{"compound": "La3Ga5HfO14", "space_group": "P321, no. 150", "method": "DFT (r2SCAN)", "volume per atom [Å^3/atom]": 13}
{"compound": "CaSn4Te5", "space_group": "P4/mmm", "method": "r²SCAN+rVV10", "volume per atom [Å^3/atom]": 32}
{"compound": "MgSb2Te4", "space_group": "R-3m, no. 166", "method": "r²SCAN+D4", "volume per atom [Å^3/atom]": 32}
{"compound": "Ta2VMoC4", "space_group": "P63/mmc", "method": "DFT (r2SCAN)", "volume per atom [Å^3/atom]": 10}
{"compound": "ReB3", "space_group": "P63/mmc, no. 194", "method": "DFT (r2SCAN)", "volume per atom [Å^3/atom]": 9}
{"compound": "Mg2Zn3Ti5O15", "space_group": "Cc, no. 9", "method": "r²SCAN+U", "volume per atom [Å^3/atom]": 10}
{"compound": "CaCu3O4", "space_group": "Pm-3n, no. 223", "method": "r²SCANh", "volume per atom [Å^3/atom]": 11}
{"compound": "HfTe", "space_group": "P-6m2, no. 187", "method": "DFT (r2SCAN)", "volume per atom [Å^3/atom]": 23}
{"compound": "Ni(ClO3)2", "space_group": "P21, no. 4", "method": "r²SCAN+U", "volume per atom [Å^3/atom]": 14}
{"compound": "Zn2Hf(CN2)N2", "space_group": "P-3m1, no. 164", "method": "DFT (r2SCAN)", "volume per atom [Å^3/atom]": 12}
{"compound": "brannerite-type MnV2O6", "space_group": "C2/m, no. 12", "experiment": "volume = 11.39 Å³/atom (diffraction)", "method": "DFT (r2SCAN)", "volume per atom [Å^3/atom]": 11}
{"compound": "Ca2YAsSe2", "space_group": "Immm, no. 71", "method": "r²SCAN+rVV10", "volume per atom [Å^3/atom]": 25}
{"compound": "NaCu2O4", "space_group": "I41/a", "method": "r²SCAN+U", "volume per atom [Å^3/atom]": 11}
{"compound": "V4CrC4", "space_group": "I4/m, no. 87", "method": "DFT (r2SCAN)", "volume per atom [Å^3/atom]": 10}
{"compound": "ScNiH6", "space_group": "R-3m", "method": "DFT (r2SCAN)", "volume per atom [Å^3/atom]": 7}
{"compound": "GaSi4C4N", "space_group": "R3m", "method": "DFT (r2SCAN)", "volume per atom [Å^3/atom]": 10}